Within r²SCAN, actinium palladium oxide (Ac4PdO7) [C2/m, no. 12] is found to have a CBM effective mass of 0.49 mₑ. the Mg-In-Sn compound Mg5In8Sn [I-4, no. 82] was studied in r²SCAN, where its tin 5p occupation number per atom equals 2.3 and its barycentre of the filled part of the Sn 5p band referenced to the Fermi energy equals -3.37 eV. Ru4Ir5 [I4/mmm] was studied in r²SCAN, where its Fermi-level density of states g(EF) in the presence of SOC equals 0.85 per eV per atom and its E_coh (SOC) equals 6.29 eV/atom. Mg3MnO2(BO3)2 [C2/m, no. 12] was studied in r²SCAN+U, where its electron effective mass for density of states calculations equals 11 mₑ, its NC (300 K) equals 8.7e+20 per cm³, its separation between the lowest conduction band and the next one of the same spin equals 0.13 eV, its exchange splitting between the conduction band minima of the two spin channels equals 0.75 eV, its hole effective mass equals 1.4 mₑ and its hole DOS mass mdh equals 0.98 mₑ. Within HSE, calcium vanadium oxide (CaV2O4) [P1, no. 1] is found to have a largest absolute integrated magnetization in any V atomic sphere of 1.56 μ_B. In the lab, CaV2O4 (monoclinic distorted CaFe2O4-type, P21/c) shows an ordered moment of 0.97 μB (single crystal, for V, 6 K, single-crystal neutron diffraction). Within r²SCAN, the Ca-Ag-Zn compound CaAgZn [Pnma, no. 62] is found to have an optical absorption per unit volume of a small spherical particle in water between 400 and 700 nm of 25 μm²/μm³ and an optical absorption per unit volume of a small spherical particle in water between 700 and 1350 nm of 5.0 μm²/μm³. the Ca-Au-Zn-Ga compound Ca2AuZn4Ga3 [P-4m2, no. 115] was studied in r²SCAN, where its average Bader charge of Ca equals 1.41 e, its average Bader charge of Au equals -1.01 e, its average Bader charge of Zn equals -0.16 e and its average Bader charge of Ga equals -0.39 e. Within r²SCAN, cesium indium iodide (CsInI4) [P2_1/c, no. 14] is found to have a r²SCAN energy gap without spin-orbit interaction of 2.57 eV. Within r²SCAN, Fe7CoN2 [Fm-3m] is found to have an optical absorption per unit volume of a small spherical particle in water between 400 and 700 nm of 14 μm²/μm³ and an optical absorption per unit volume of a small spherical particle in water between 700 and 1350 nm of 6.8 μm²/μm³. Within r²SCAN, the Zr-Cu-Ga compound Zr2CuGa3 [P6_3/mmc, no. 194] is found to have a resistivity × MFP, worst axis of 23.0 ×10⁻¹⁶ Ω m² and a transport spin polarization Pt of -11 %. praseodymium bismuth oxide (Pr2BiO2) [I4/mmm, no. 139] was studied in r²SCAN, where its G-modulus equals 32.1 GPa, its modulus of elasticity equals 83.1 GPa, its negative ratio of transverse to axial strain equals 0.29, its crystal density equals 7.52 g cm⁻³, its inverse volume compressibility equals 66.2 GPa and its A^U equals 0.49. Antimony-121 Mössbauer spectra of Ag2Sb3S6 [C2/m, no. 12] was studied in r²SCAN, where its average Mössbauer isomer shift (IS) referenced to InSb equals -7.27 mm/s. Within r²SCAN, PdAg2Au [P4/mmm] is found to have a plasma frequency ωp of 7.02 eV, an rms electron group velocity at EF of 10.8 ×10⁵ m/s, a ρλ of 11.2 ×10⁻¹⁶ Ω m², a lowest free-carrier plasma energy of 6.91 eV, a maximum plasma energy ħω_p of 7.07 eV and a resistivity–mean free path product along the best axis of 10.9 ×10⁻¹⁶ Ω m². the Ba-Ca-La-Pt compound BaCa2LaPt [P4/mmm, no. 123] was studied in r²SCAN, where its R at λ = 450 nm equals 47 %, its R at λ = 550 nm equals 54 %, its R at λ = 633 nm equals 52 % and its R at λ = 650 nm equals 52 %. Within r²SCAN, the Ni-Rh-Pt compound Ni3Rh2Pt4 [C2/m, no. 12] is found to have a K0 of 237 GPa. Within r²SCAN shifted to the HSE06 gap, sodium gold oxide (Na5AuO4) [C2/m, no. 12] is found to have a refractive index n at 34° from [100] (λ = 589 nm) of 1.69, a nb(589 nm) of 1.96 and an index of refraction at 589 nm for light polarized 53° from the c-axis of 1.99. calcium gold silicide (CaAu2Si) [Cmcm, no. 63] was studied in r²SCAN, where its average Bader charge of Ca equals 1.43 e, its average Bader charge of Au equals -0.88 e and its average Bader charge of Si equals 0.34 e. YbAl2Si2O8 [P-3c1, no. 165] was studied in r²SCAN, where its silicon 3p occupation number per atom equals 0.9, its barycentre of the filled part of the Si 3p band referenced to the Fermi energy equals -9.53 eV, its oxygen 2p occupation number per atom equals 5.0 and its barycentre of the filled part of the O 2p band referenced to the Fermi energy equals -7.85 eV. Li2CuSiO4 [I-42m, no. 121] was studied in r²SCAN shifted to the HSE06 gap, where its ordinary-ray index of refraction at a wavelength of 589 nm equals 1.84 and its refractive index for 589 nm light polarised parallel to the c-axis equals 1.69. Within r²SCAN+rVV10, C5H7NO [P2_1/c, no. 14] is found to have a closest H–N contact distance of 1.02 angstrom, a closest C–H contact distance of 1.08 angstrom, a closest C–O contact distance of 1.25 angstrom and a closest C–N contact distance of 1.32 angstrom. scandium titanium niobium nitride (Sc3TiNb3N8) [R-3m, no. 166] was studied in r²SCAN, where its plasma frequency ωp equals 4.49 eV, its rms electron group velocity at EF equals 6.24 ×10⁵ m/s, its ρλ equals 16.3 ×10⁻¹⁶ Ω m², its lowest free-carrier plasma energy equals 3.41 eV, its maximum plasma energy ħω_p equals 4.95 eV and its resistivity–mean free path product along the best axis equals 13.5 ×10⁻¹⁶ Ω m². C12H10BiI3N2 [P-1] was studied in r²SCAN+rVV10, where its calculated smallest direct gap including spin–orbit coupling (SOC) equals 1.95 eV. Within r²SCAN, Ni5GeSi [P4/mmm, no. 123] is found to have a K0 of 203 GPa. the La-Zn-Ga compound La4Zn2Ga [R-3m, no. 166] was studied in r²SCAN, where its perceptual lightness L* equals 81, its color coordinate a* equals 2, its colour coordinate b* equals -3 and its C*ab equals 4.